Benchmark for C4H12ORe (C2/c)

### Volume
| source | value | notes |
|---|---|---|
| r2SCAN+rVV10 | 8.59 Å³/atom | calculated |
| measured | 9.17 Å³/atom | 150 K, diffraction |